compound & space group & case & experiment & method & calculated VBM–CBM gap [eV] \\
\hline
TiCu3Al2 & P63/mmc & (10-10) surface, 7.1 Å film & - & HSE06 & 0.0 \\
V2SeS3N6Cl4 & P1 & - & - & M05 & 2.3 \\
hexagonal Al6RuSi2 & P-62m, no. 189 & (10-10) surface, thickness t = 5.8 Å & - & HSE06 & 0.0 \\
tetragonal BaFeMoP2 & I-4m2, no. 119 & - & - & r²SCAN & 0.0 \\
Rh3Si & I4/mcm & (101) surface, 6.5 Å film & - & HSEsol & 0.0 \\
tetragonal AlPd3 & I4/mcm, no. 140 & (101) surface, thickness t = 8.9 Å & - & r²SCAN & 0.0 \\
tetragonal Li3O4P & I-42m, no. 121 & - & Li3O4P (Pnma): optical gap = 8.37 eV (single crystal, 78 K, optical absorption edge at K = 100 cm-1) & PBEsol+D3(BJ) & 6.0 \\
rhombohedral Bi2S2Te & R3m, no. 160 & 2D sheet, 2-layer stack & - & sX-LDA & 0.6 \\
rhombohedral CoCu5Sn6 & R-3, no. 148 & (11-20) surface, thickness t = 10.6 Å & - & rVV10 & 0.0 \\
orthorhombic Cd2S2TeZn & Imm2, no. 44 & (010) surface, thickness t = 6.3 Å & - & HSE06 & 1.8 \\
monoclinic Cd3Mg3Se5Te & Cm, no. 8 & - & - & HSE06 & 2.1 \\
CsBH4 & - & (001) film, about 14 Å thick (on the ordered crystal's own axes), with Br for the outermost H & - & HSE06 & 0.0 \\